Compound	Symmetry	Functional	Remark	Average volume per atom [A^3/atom]	measured
thallium tetrathiophosphate	Pnma, orthorhombic	PBE+D3	D3 may have made this false	28.8	volume 26.53 Å³/atom (diffraction)
rock-salt europium selenide	-	rVV10	-	28.6	volume 29.66 Å³/atom (diffraction)